First-principles data

Within DFT-LDA, tetragonal AlBP2 (space group P-4m2) is found to have a highest zone-centre vibration of the computed cell of 671.5 cm⁻¹.

Within vdW-DF, the rhombohedral ScInO3(11-20) surface (space group R3c) (thickness t = 8.1 Å) is found to have an electron affinity of 4.5 eV.

In the lab, KMnF3 (Pm-3m) shows a volume of 14.65 Å³/atom (293 K, diffraction). cubic perovskite KMnF3 (space group Pm-3m) was studied in DFT (PBE), where its volume equals 15 Å³ per atom.

the orthorhombic MoAl2(010) surface (space group Cmmm) (thickness t = 6.1 Å) was studied in PW91, where its work function equals 4.4 eV.

As measured, bulk MoSe2 (2H, P63/mmc) has a smallest direct gap of 1.6 eV. A two-dimensional crystal of 3R-MoSe2 (space group R3m) (layer count 3) was studied in optB88-vdW, where its calculated smallest direct gap equals 1.320 eV.

Cr5Te8 (space group P-3m1) was studied in DFT (PBE), where its lattice constant a equals 7.872 Å and its lattice constant c equals 6.164 Å.

Within r2SCAN meta-GGA, orthorhombic CoNiPtSi6 (space group Imm2) is found to have a density of states within about 0.4 eV of the Fermi level of 0.151 states/eV per atom.

Within r2SCAN+rVV10, the point defect P_S (site 4 of 4) in 6R-TaS2 (space group R3m) (1/16 substitution) is found to have a density of states within about 0.4 eV of the Fermi level of 0.482 states/eV per atom.

the rhombohedral InGaAsSb(11-20) surface (space group R3m) (thickness t = 6.6 Å) was studied in DFT (PBE), where its mean distance to the nearest neighbour equals 2.610 Å, its distance between the film's outermost nuclei equals 5.248 Å and its shortest distance between two atoms equals 2.509 Å.

Within DFT (PBE), a two-dimensional crystal of Hf2ZrSnSe4Te3S (remark: doubtful: it includes the strain energy of another functional's geometry) is found to have an energy of mixing from Hf2Zr2Se4Te3S and Hf2Sn2Se4Te3S as such sheets of 3.792 meV/atom.

Within DFT (PBE), rhombohedral AlInGa2O6 (space group R3) (remark: doubtful: it includes the strain energy of another functional's geometry) is found to have an energy of formation of -2.0 eV per atom.

The neutral point defect V_La in hexagonal La3AgGeS7 (space group P63) (24 atoms per supercell) was studied in DFT (PBE), where its mean outward shift of the defect site's first shell of neighbours equals -0.019 Å and its largest shift of a host atom equals 1.220 Å.

Within DFT-LDA, a (001)-oriented film of PbS (~15 Å thick, outermost Pb replaced by Zn) is found to have a work function of 5.7 eV.

Cu3Au-type Pt3Ni was studied in DFT-LDA (remark: not the ground state), where its density of states within about 0.2 eV of the Fermi level equals 1.695 states/eV per atom, its mean Fermi velocity equals 2.831 10⁵ m/s, its spin polarisation near the Fermi level equals -43.72 % and its largest spin moment on one atom equals 0.739 μB.

A neutral S vacancy (site 1 of 6) in MgZn2S3 (space group P3m1) (36-atom cell) was studied in DFT (PBE), where its calculated widest gap near the Fermi level equals 1.961 eV and its calculated gap between filled and empty levels equals 1.961 eV.

Within DFT (PBEsol), NiRh3Cu2Al2 (space group Fmm2) is found to have a density of states within about 0.4 eV of the Fermi level of 0.814 states/eV per atom and an energy of mixing from Ni2CuAl and Rh2CuAl in the Pmm2 structure of 16.11 meV/atom.

Within HSE06 hybrid DFT, a two-dimensional crystal of WS2 is found to have a calculated widest gap near the Fermi level of 2.401 eV and a calculated gap between filled and empty levels of 2.401 eV.

Within DFT (PBEsol), the trigonal WSiC2(11-20) surface (space group P3m1) (thickness t = 7.7 Å) is found to have a mean distance to the nearest neighbour of 1.891 Å, a distance between the film's outermost nuclei of 6.370 Å and a shortest distance between two atoms of 1.811 Å.

Within DFT (PBEsol), orthorhombic PdGe is found to have a calculated band gap of 0.0 eV.

A sheet of WMoSe4 (space group Pmmn) (2 layers) was studied in DFT (PBE), where its ionization potential equals 5.0 eV.

Within PET-OMat-S (machine-learned potential), orthorhombic Y2Re4SiGeC2 (space group Amm2) is found to have an elastic Debye temperature of 340.1 K.

The point defect Mn_Ta in cubic Ta (space group Im-3m) (dopant: Mn, 6.25%) was studied in DFT (PBE), where its lattice constant a equals 3.289 Å, its mean distance from the doped site to its 8 nearest neighbours equals 2.780 Å and its change in volume per atom equals -2.405 %.

the FeB-type YNi(010) surface (thickness t = 8.2 Å) was studied in DFT (PBEsol), where its density of states within about 0.2 eV of the Fermi level equals 0.755 states/eV per atom.

the monoclinic Ti2SiGe(010) surface (space group C2/m) (thickness t = 7.3 Å) was studied in DFT (PBE), where its work function equals 4.1 eV.